Calculated properties

Crystal; Symmetry; System; observed; Method; Remark; Theoretical band gap [eV]
ordered NbSe₀.₇₅S₁.₂₅; No. 156; -; -; GFN1-xTB (tight binding); doubtful: it relaxed to a cell whose proportions differ from the given one's by over 8%; 0.0
YOF; No. 194; -; YOF (R-3m): band gap 7.2 eV (powder); r2SCANh; -; 5.4
ordered Nb₀.₅Ta₀.₅S₀.₂₅Se₁.₇₅; No. 156; -; -; r2SCAN+D3(BJ); -; 0.0
Sn₃Sb₂Se₆; No. 162; +1.5% shear strain between [11-20] and [0001]; -; HSE06; -; 0.0
CuAgCdGeSe₂Te₂; No. 1; -; -; HSE06; -; 0.7
ReSSe; No. 6; on the lattice of WSSe; unstrained ReSSe (alloy, P-1): optical gap 1.39 eV (exciton peak in optical absorption); HSE06; -; 0.0
Ca2SnO4; Pbam; -; band gap 5.05 eV; sX-LDA; -; 4.2
ordered Sn₀.₅Ge₁.₅Pb₃; No. 119; -3% biaxial strain in the (001) plane; -; r²SCAN; -; 0.0
Ti₄FeZn; No. 123; -; -; LDA; -; 0.0
elpasolite Cs₂KGaF₆; -; -; -; PBEsol+D3; -; 6.1
Re2GaC; P63/mmc; -; -; SCAN; -; 0.0
C₃H₂₀N₄O₁₀; No. 42; at 3 GPa; -; rVV10; -; 4.9
MoNi7; P-6m2; -1% biaxial strain in the (0001) plane; -; MVS; -; 0.0
CdIn2SiO6; R3; R3 order with 65% unlike pairs; -; HSE06; -; 3.1
RuI₃; No. 162; -; -; PBEsol+SOC; -; 0.0
LaMnSiN; P4/nmm; -2.4% uniaxial strain along [001]; -; r²SCAN; -; 0.0
NbZrAl4; F-43m; -; -; MGGAC; -; 0.0
CO₂-III; -; at 2 GPa; -; r2SCAN+D3(BJ); -; 7.4
MgBi₂O₄; No. 12; on the lattice of CdBi2O4; -; PBEsol; -; 1.4
Nb5C4N; R-3m; at 2.5 GPa; -; HSE06; -; 0.0
Co6Al5Ga3; Pm; Pm order with 42% unlike pairs; -; LDA; -; 0.0
Sc₃PtCu₂Al₃; No. 189; -; -; HSE06; -; 0.0
AsNS₂F₆; No. 12; -; -; N12-SX; -; 3.5
NbMo₆; No. 166; +2.4% biaxial strain in the (0001) plane; -; r²SCAN; -; 0.0
MgSbTe₂Cl; No. 12; -; -; GW (G₀W₀@r2SCAN); -; 2.2
Ta₂CoIrGe₂; No. 26; -; -; r2SCAN-L; -; 0.0
In2ZrCl6; P-31m; at 6 GPa; -; rev-vdW-DF2; -; 1.2
Zn6S3Se2Te; R3m; +3% shear strain between [0001] and [1-100]; -; HSE06; -; 1.3
ordered In₀.₂₅Ga₀.₇₅Ni; No. 166; -; -; vdW-DF-cx; -; 0.0
K2NiF4-type Ca2GeO4; I4/mmm; -0.75% biaxial strain in the (001) plane; -; HSE06; -; 5.2
Fe₂WCSn; No. 123; -1% biaxial strain in the (001) plane; -; r2SCAN+rVV10; -; 0.0
LiLuPtGe; F-43m; -; -; MS1; -; 0.2